NdAlO3 in R-3c; HSEsol (remark: 4f levels left out); calculated energy gap: 5.8 eV
Tm2CdS4 in Fd-3m, on the r2SCAN structure; PBE0 (remark: 4f levels left out); calculated energy gap: 2.8 eV; vs experiment: band gap = 2.4 eV (spinel)
Na2Mg(CO3)2 in R-3; RPBE; lattice parameter a: 5.063 Å; cell parameter along the c axis: 17.171 Å; vs experiment: a = 4.96, c = 16.53 Å
Ce₃Ga₃Ge₂O₁₀S₃ in P-62c, no. 190; r²SCAN+D4; mean atomic volume: 15 Å3/atom
calcium fluoride phosphate (Ca₅(PO₄)₃F) in P6₃/m, no. 176; HSEsol; mean atomic volume: 12 Å3/atom; vs experiment: volume = 12.47 Å³/atom (diffraction)
BaIn2O4 in P21/c, on the r2SCAN structure; DD-r²SCANH with spin-orbit coupling; calculated direct gap Eg^dir: 3.61 eV; vs experiment: band gap = 2.8 eV (monoclinic, powder, diffuse reflectance)
cubic barium fluoride; PBE+D3; static k value: 9; vs experiment: static permittivity = 7.4 (fluorite)
spinel ZnCr2S4 in Fd-3m; r²SCAN-L (remark: in its own antiferromagnetic order); magnetic moment: 0.0 μ_B/atom; vs experiment: saturation moment per atom = 0.8571 μB (single crystal, in a saturating field, 1.5 K, pulsed-field magnetisation)
Lu₅Si₃ in P6₃/mcm, no. 193; BEEF-vdW; formation energy: -0.7 eV atom⁻¹
CeWO4Cl in Pc; DFT (LDA); formation energy: -2.8 eV atom⁻¹
spinel zinc gallate; DFT-PBE; lattice parameter a: 8.448 Å; vs experiment: a = 8.335 Å (cubic spinel, powder, x-ray diffraction)
caesium carbonate (Cs₂CO₃) in P2₁/c, no. 14; DFT-HSE06; mean atomic volume: 22 Å3/atom; vs experiment: volume = 21.21 Å³/atom (diffraction)
CrVO4-type indium vanadate; BLYP; calculated direct gap Eg^dir: 2.90 eV
Na2Be4(B2O5)(BO3)2 in P1, on the r2SCAN structure; B3LYP; calculated direct gap Eg^dir: 7.17 eV
LaCuOTe in P4/nmm; DFT-PBEsol; formation energy: -1.9 eV atom⁻¹
L12 ScPt₃; revPBE+D3; formation energy: -1.1 eV atom⁻¹; vs experiment: formation enthalpy = -380 kJ/mol, or -0.98 eV/atom
chiolite Na₅Al₃F₁₄; vdW-DF2; lattice parameter a: 7.113 Å; cell parameter along the c axis: 10.536 Å; vs experiment: a = 7.02, c = 10.38 Å (K7_5)
NaOsO₃ in Pnma, no. 62; revTPSS; K0: 154 GPa; vs experiment: bulk modulus = 152 GPa (orthorhombic perovskite, synchrotron XRD compression to 41 GPa)
cubic BaZrO3 in Pm-3m; BLYP; top Γ-point phonon frequency ν_max with the long-range dipole-dipole (LO-TO) correction: 644 cm⁻¹
antifluorite potassium telluride; r²SCANh; calculated direct gap Eg^dir: 3.11 eV
YbB6 in Pm-3m; SCAN; longitudinal sound speed cl: 7.00 km/s; transverse elastic wave velocity: 3.93 km/s; Debye temperature θD: 553 K; vs experiment: Debye temperature = 265 K
olivine-type beryllium aluminum oxide; r²SCAN+rVV10; lattice parameter a: 9.385 Å; unit-cell edge length b: 5.464 Å; cell parameter along the c axis: 4.416 Å; vs experiment: a = 9.404, b = 5.476, c = 4.427 Å (diffraction, on the paper's own axes)
perovskite KCuF3 in I4/mcm; SCAN; lattice parameter a: 5.792 Å; cell parameter along the c axis: 7.812 Å; vs experiment: a = 5.857, c = 7.849 Å
diindium tritelluride (In₂Te₃) in Imm2, no. 44, on the r2SCAN+rVV10 structure; HSE06 with spin-orbit coupling; calculated energy gap: 0.8 eV; vs experiment: In2Te3 (F-43m): band gap = 1.2 eV
triclinic CuWO4 in P-1, on the r2SCAN structure; PBEsol with ACBN0's U's; calculated energy gap: 1.4 eV; vs experiment: band gap = 2.3 eV
cesium iodate (CsIO₃) in R3m, no. 160; RPBE; calculated direct gap Eg^dir: 3.69 eV; vs experiment: band gap = 4.2 eV (powder)
Laves phase CsBi2 in Fd-3m; r²SCANh; mean atomic volume: 39 Å3/atom
CuMnO₂ in C2/m, no. 12; AM05; lattice parameter a: 5.556 Å; unit-cell edge length b: 2.845 Å; cell parameter along the c axis: 5.862 Å; interaxial angle β: 103.71 °; vs experiment: a = 5.592, b = 2.883, c = 5.892 Å (on the paper's own axes)
rock-salt lead(II) selenide; r²SCAN+D3; polycrystalline shear modulus G: 30.6 GPa; isotropic Young's modulus: 77.2 GPa; polycrystalline Poisson's ratio ν: 0.261; elastic modulus C11: 137 GPa; elastic modulus C12: 12.1 GPa; elastic modulus C13: 12.1 GPa; vs experiment: shear modulus = 25.4 GPa, Young's modulus = 64.3 GPa (polycrystal, resonant ultrasound spectroscopy), Poisson's ratio = 0.29 (300 K, ultrasonic pulse-echo), C11 = 123.7 GPa (rock salt, 298 K), C12 = 19.3 GPa (rock salt, 298 K)
C15 ZrV₂; DFT-PBEsol; local spin moment on V: 0.00 Bohr magnetons
monoclinic thallium gallium diselenide; HSE06, corrected for spin-orbit coupling; calculated energy gap: 2.0 eV; vs experiment: band gap = 1.95 eV (monoclinic, indirect)
FeTe2O5Br in P21/c; r²SCAN+D4; local spin moment on Fe: 3.83 Bohr magnetons; vs experiment: ordered moment = 4.02 μB (single crystal, for Fe, amplitude of incommensurate modulated moment, combined 1.8 K and 5 K data, neutron diffraction)